Simulation summary

When Ce3ZrO8 (C2/c) is calculated with DFT-PBEsol, the cell parameter a is 10.63 angstrom, the b-axis length is 10.70 angstrom, the lattice parameter c is 5.344 angstrom, the ρ is 6.989 g/cm3, the mean nearest-neighbor separation is 2.194 angstrom and the angle between the a and c axes of the conventional cell is 90.49 degrees.
When OsCoSb4 (P2/m) (+1% biaxial strain in the (001) plane) is calculated with DFT (LDA), the cell parameter a is 5.799 angstrom, the b-axis length is 3.275 angstrom, the lattice parameter c is 6.462 angstrom, the ρ is 9.963 g/cm3, the mean nearest-neighbor separation is 2.531 angstrom and the minimum distance from Sb to its nearest neighbors is 2.496 angstrom.
When Si (Ia-3) is calculated with DFT (r2SCAN), the cell parameter a is 6.643 angstrom, the ρ is 2.545 g/cm3 and the mean nearest-neighbor separation is 2.318 angstrom. As measured, it has a = 6.628 Å (polycrystal, X-ray diffraction) and a density of 2.559 g/cm³ (Si-III (gamma), cubic, metastable, after pressure release).
When TaNb3N4 (Pmm2) (+1.5% biaxial strain in the (001) plane) is calculated with DFT-PBEsol, the cell parameter a is 2.977 angstrom, the b-axis length is 5.809 angstrom, the lattice parameter c is 5.031 angstrom, the ρ is 9.845 g/cm3, the mean nearest-neighbor separation is 2.220 angstrom and the minimum distance from Ta to its nearest neighbors is 2.211 angstrom.
We ran PBE+U on Gd3Pt5Pd2As4 (C2/m) and found that its cell parameter a is 16.00 angstrom, its b-axis length is 4.203 angstrom, its lattice parameter c is 9.372 angstrom and its angle between the a and c axes of the conventional cell is 123.7 degrees.
When BaSr4V5O15 (P4/mmm) is calculated with PBE+U, the cell parameter a is 3.919 angstrom and the lattice parameter c is 19.73 angstrom.
We ran DFT-PBE on Mg3CdZn2O6 (P3m1) and found that its cell parameter a is 3.343 angstrom, its lattice parameter c is 16.11 angstrom, its ρ is 4.388 g/cm3, its mean nearest-neighbor separation is 2.010 angstrom, its minimum distance from Cd to its nearest neighbors is 2.163 angstrom and its longest center-to-vertex distance in the Cd coordination polyhedron is 2.264 angstrom.
When a nanosheet of SnGeS2Se2 (uniaxial ε = +1% along the shortest lattice translation) is calculated with DFT (r2SCAN), the cell parameter a is 3.671 angstrom, the b-axis length is 6.280 angstrom, the mean nearest-neighbor separation is 2.520 angstrom, the thickness between the outermost atoms is 3.155 angstrom, the minimum distance from Ge to its nearest neighbors is 2.493 angstrom and the longest center-to-vertex distance in the Ge coordination polyhedron is 2.542 angstrom.
We ran DFT (r2SCAN) on HfZn2GeO6 (R3) (at 4 GPa) and found that its cell parameter a is 5.115 angstrom, its lattice parameter c is 13.64 angstrom, its ρ is 7.703 g/cm3, its mean nearest-neighbor separation is 1.923 angstrom and its ⟨dNN⟩ (Ge site, 6-fold coordination) is 1.897 angstrom.
When Nb2CN (Imma) (+0.5% uniaxial strain along [100]) is calculated with DFT-PBE, the cell parameter a is 4.451 angstrom, the b-axis length is 4.439 angstrom, the lattice parameter c is 17.94 angstrom, the ρ is 7.939 g/cm3, the mean nearest-neighbor separation is 2.196 angstrom and the minimum distance from C to its nearest neighbors is 2.171 angstrom.
When AlGaSc2O6 (Cm) (uniaxially strained by -0.5% along [100]) is calculated with DFT-PBEsol, the cell parameter a is 11.64 angstrom, the b-axis length is 3.115 angstrom, the lattice parameter c is 5.828 angstrom, the ρ is 4.458 g/cm3, the mean nearest-neighbor separation is 1.908 angstrom and the minimum distance from O to its nearest neighbors is 1.785 angstrom.
We ran DFT-PBEsol on KAs4O6I (P6/mmm) and found that its cell parameter a is 5.285 angstrom, its lattice parameter c is 9.144 angstrom, its ρ is 4.216 g/cm3 and its mean nearest-neighbor separation is 2.076 angstrom. In the lab, it shows a = 5.27, c = 9.157 Å (diffraction).
When MnYKO4 (Pbcm) is calculated with PBE+U, the cell parameter a is 12.74 angstrom, the b-axis length is 5.445 angstrom and the lattice parameter c is 5.365 angstrom.
When matlockite-type BaFBr (uniaxially strained by -2.4% along [110]) is calculated with DFT-PBEsol, the cell parameter a is 4.404 angstrom, the lattice parameter c is 7.495 angstrom, the ρ is 5.399 g/cm3, the mean nearest-neighbor separation is 2.857 angstrom, the minimum distance from F to its nearest neighbors is 2.634 angstrom and the longest center-to-vertex distance in the F coordination polyhedron is 2.634 angstrom. In the lab, unstrained BaFBr (tetragonal, P4/nmm) shows a density of 4.96 g/cm³. In the lab, unstrained BaFBr (PbFCl type, P4/nmm) shows a = 4.508, c = 7.441 Å (single crystal, X-ray diffraction).
When TiHfSnPbO6 (F-43m) (at 6 GPa) is calculated with DFT-PBEsol, the cell parameter a is 7.945 angstrom, the ρ is 8.586 g/cm3, the mean nearest-neighbor separation is 2.117 angstrom, the minimum distance from Ti to its nearest neighbors is 1.929 angstrom, the longest center-to-vertex distance in the Ti coordination polyhedron is 1.929 angstrom and the relative change in volume ΔV/V0 is -2.973 %.
When FeVP2S6 (C2) (at 4 GPa) is calculated with rVV10, the cell parameter a is 5.730 angstrom, the b-axis length is 10.31 angstrom, the lattice parameter c is 6.323 angstrom, the ρ is 3.355 g/cm3, the mean nearest-neighbor separation is 2.124 angstrom and the minimum distance from Fe to its nearest neighbors is 2.377 angstrom.
When Ti2Pb4Sb2O13 (Imm2) (-1.5% biaxial strain parallel to (100)) is calculated with DFT-PBE, the cell parameter a is 7.504 angstrom, the b-axis length is 7.365 angstrom, the lattice parameter c is 10.43 angstrom, the ρ is 7.925 g/cm3, the mean nearest-neighbor separation is 2.057 angstrom and the minimum distance from Pb to its nearest neighbors is 2.310 angstrom.
We ran DFT-PBE on InAlPAs (P3m1) (-2.4% biaxial strain in the (0001) plane) and found that its cell parameter a is 4.010 angstrom, its lattice parameter c is 6.889 angstrom, its ρ is 4.288 g/cm3, its mean nearest-neighbor separation is 2.473 angstrom, its minimum distance from P to its nearest neighbors is 2.426 angstrom and its longest center-to-vertex distance in the P coordination polyhedron is 2.575 angstrom.
We ran DFT-PBE on Co2B (dicobalt boride) (I4/mcm) (+3% biaxial strain parallel to (001)) and found that its cell parameter a is 5.097 angstrom, its lattice parameter c is 4.109 angstrom, its ρ is 8.005 g/cm3, its mean nearest-neighbor separation is 2.128 angstrom, its minimum distance from B to its nearest neighbors is 2.055 angstrom and its longest center-to-vertex distance in the B coordination polyhedron is 2.164 angstrom. When unstrained Co2B (C16 type, I4/mcm) is measured, a = 5.016, c = 4.221 Å. When unstrained Co2B (I4/mcm) is measured, the density is 8100 kg/m³.
We ran DFT-PBEsol on ZnCdSSe (Pmm2) (uniaxially strained by +3.6% along [010]) and found that its cell parameter a is 4.007 angstrom, its b-axis length is 4.200 angstrom, its lattice parameter c is 5.641 angstrom, its ρ is 5.052 g/cm3, its mean nearest-neighbor separation is 2.430 angstrom and its minimum distance from Zn to its nearest neighbors is 2.357 angstrom.
When Cu11Ag3Co2 (P3m1) (uniaxially strained by -2.4% along [0001]) is calculated with DFT (LDA), the cell parameter a is 2.598 angstrom, the lattice parameter c is 32.37 angstrom, the ρ is 10.01 g/cm3, the mean nearest-neighbor separation is 2.479 angstrom, the minimum distance from Cu to its nearest neighbors is 2.428 angstrom and the longest center-to-vertex distance in the Cu coordination polyhedron is 2.657 angstrom.
We ran DFT-PBE on SnCuAg2 (Pmm2) and found that its cell parameter a is 4.718 angstrom, its b-axis length is 5.987 angstrom, its lattice parameter c is 5.074 angstrom, its ρ is 9.222 g/cm3 and its mean nearest-neighbor separation is 2.876 angstrom.
We ran DFT-PBEsol on CaF2-type nickel disilicide and found that its cell parameter a is 5.388 angstrom, its ρ is 4.878 g/cm3, its mean nearest-neighbor separation is 2.333 angstrom, its minimum distance from Si to its nearest neighbors is 2.333 angstrom and its longest center-to-vertex distance in the Si coordination polyhedron is 2.333 angstrom. Experiment gives NiSi2 (Fm-3m) a = 5.406 Å (diffraction) and a density of 4.83 g/cm³ (cubic, 298 K).
When Fe3Mn3Ge2 (P-6m2) (uniaxially strained by -4.5% along [0001]) is calculated with DFT-PBEsol, the cell parameter a is 5.164 angstrom, the lattice parameter c is 3.898 angstrom, the ρ is 8.809 g/cm3, the mean nearest-neighbor separation is 2.436 angstrom, the minimum distance from Mn to its nearest neighbors is 2.418 angstrom and the longest center-to-vertex distance in the Mn coordination polyhedron is 2.696 angstrom.